First-principles data

Calculations on tetragonal MgMoO6PbSr (space group I-4, #82) with DFT-PBEsol yield a computed band gap of 2.07 eV. With DFT-PBE, we obtain for wurtzite cadmium(II) selenide a computed band gap of 0.67 eV. Experiment gives it a band gap of 1.7 eV (bulk). With DFT (LDA), we obtain for cubic barium tin oxide (remark: doubtful: the gap is so narrow that the bands may be crossed or inverted) a computed band gap of 0.07 eV. In experiments on it, the band gap is 3.1 eV (perovskite). With PBE+D3(BJ), we obtain for a 2D sheet of orthorhombic MoS4Zr (space group Pmma, #51) (2L) a computed band gap of 0.00 eV. Calculations on a 2D sheet of monoclinic MoS2Te2W (space group Cm, #8) (1L) with vdW-DF2 yield a computed band gap of 1.08 eV. Calculations on a sheet of WMoS2Se2 (space group Pm) (1 layer) with vdW-DF yield a computed band gap of 1.70 eV. Experiment gives WMoS2Se2 (alloy, P63/mmc) an optical gap of 1.74 eV (nanostructure, UV-Vis absorbance). Calculations on the (110) surface of zinc-blende MgSe (space group F-43m) (8.4 Å film) with vdW-DF yield a computed band gap of 2.76 eV. Experiment gives bulk MgSe (zinc blende, F-43m) a band gap of 4.05 eV (300 K). With DFT-PBE, we obtain for the (11-20) surface of ScInN2 (space group R-3m) (9.8 Å film) a computed band gap of 0.53 eV. Calculations on trigonal Al2LaO6Sc (space group P-3m1, #164) with DFT-HSE06 yield a computed band gap of 5.07 eV. With DFT-PBEsol, we obtain for ZnCd5O6 (space group P31m) a computed band gap of 0.00 eV. When ZnCd5O6 (alloy, Fm-3m) is measured, the optical gap is 2.88 eV (film, optical absorption). Calculations on a 2D sheet of 1T-hafnium(IV) selenide (2L) with PBE0@PBE yield a computed band gap of 1.87 eV. In experiments on HfSe2 (P-3m1), the band gap is 1.13 eV (n-type). Calculations on a thin film exposing the (010) face of lead(II) telluride (slab thickness of about 8 Å) with HSEsol yield a computed band gap of 0.93 eV. With DFT-PBE, we obtain for CuAuIn2 (space group Cmmm) a computed band gap of 0.00 eV. With HSEsol, we obtain for a sheet of PbHgSeTe (space group P63mc) (2 layers) (remark: doubtful: the step to a band edge, which was taken from another method's bands, may not hold here) a computed band gap of 0.52 eV. With HSE06@PBE, we obtain for a 2D sheet of 3R-molybdenum(IV) telluride (3L) a computed band gap of 1.29 eV. Experiment gives MoTe2 (1H hexagonal monolayer, P63/mmc) a band gap of 1.9 eV (monolayer, film, 9 K, scanning tunneling spectroscopy). Calculations on pyrite-type magnesium ditelluride with revPBE+D3(BJ) yield a computed band gap of 1.12 eV. Calculations on a 2D sheet of bulk Janus 3R-MoSSe (4L) with HSE03 (remark: doubtful: the step to a band edge, which was taken from another method's bands, may not hold here) yield a computed band gap of 0.24 eV. In the lab, MoSSe (Janus 1H monolayer, P3m1) shows an optical gap of 1.75 eV (monolayer, 77 K, photoluminescence). With DFT-PBEsol, we obtain for the (100) surface plane of orthorhombic Ag2Br3Li (space group Cmmm, #65) (slab thickness = 8.4 Å) a computed band gap of 0.86 eV. With PW91, we obtain for tetragonal Bi2Pt2ScY (space group P-4m2, #115) a computed band gap of 0.00 eV. Calculations on trigonal ordered In0.5Al0.5N (space group P3m1, #156) with DFT-r2SCAN yield a computed band gap of 1.38 eV. Experiment gives In0.5Al0.5N (alloy, wurtzite, P63mc) an optical gap of 2.56 eV (film, sputtered on sapphire, degenerate n-type 10^20-10^21 cm-3, Burstein-Moss shifted). Calculations on the (010) surface plane of monoclinic ordered Zr0.5Ti0.5O2 (space group P21/m, #11) (slab thickness = 7.7 Å) with HSEsol yield a computed band gap of 5.37 eV. Experimentally, bulk Zr0.5Ti0.5O2 (alloy, Pbcn) has a band gap of 3.65 eV (diffuse reflectance at room temperature). With DFT-r2SCAN, we obtain for the (110) surface plane of cubic aluminium antimonide (slab thickness = 4.4 Å) a computed band gap of 1.71 eV. Experimentally, bulk AlSb (zincblende, F-43m) has a band gap of 1.65 eV. With WC, we obtain for rhombohedral ordered Al1.5Ga0.5O3 (space group R3, #146) a computed band gap of 4.45 eV. Measurements on Al1.5Ga0.5O3 (alloy, R-3c) find a band gap of 7.88 eV (film, XPS energy-loss onset). With DFT-r2SCAN, we obtain for Zr2TiNbN4 (space group C2/m) a computed band gap of 0.00 eV. Calculations on trigonal CrHf2N3 (space group P-3m1, #164) with DFT-PBE yield a computed band gap of 0.00 eV. With HSE06@PBE, we obtain for the (010) surface plane of monoclinic Al2As5GaIn2 (space group Cm, #8) (slab thickness = 8.3 Å) a computed band gap of 1.78 eV. With DFT-r2SCAN, we obtain for cubic tungstic oxide (space group Pm-3m, #221) a computed band gap of 0.94 eV. Experiment gives WO3 (phase not stated) a band gap of 2.6 eV (direct). Calculations on the (100) surface plane of orthorhombic O4TiV (space group Cmmm, #65) (slab thickness = 9.7 Å) with DFT-PBEsol yield a computed band gap of 0.00 eV. With DFT (LDA), we obtain for the (010) surface plane of monoclinic ordered Zr0.5Ti0.5Si (space group P21/m, #11) (slab thickness = 5.5 Å) a computed band gap of 0.00 eV. Calculations on the (010) surface plane of hexagonal ordered TiSi0.5Ge0.5 (space group P-6m2, #187) (slab thickness = 7.0 Å) with optB88-vdW yield a computed band gap of 0.00 eV. With r2SCAN+rVV10, we obtain for W2S3Te (space group Pmn21) a computed band gap of 0.78 eV. With GLLB-SC, we obtain for InSc2N3 (space group Immm) a computed band gap of 2.74 eV.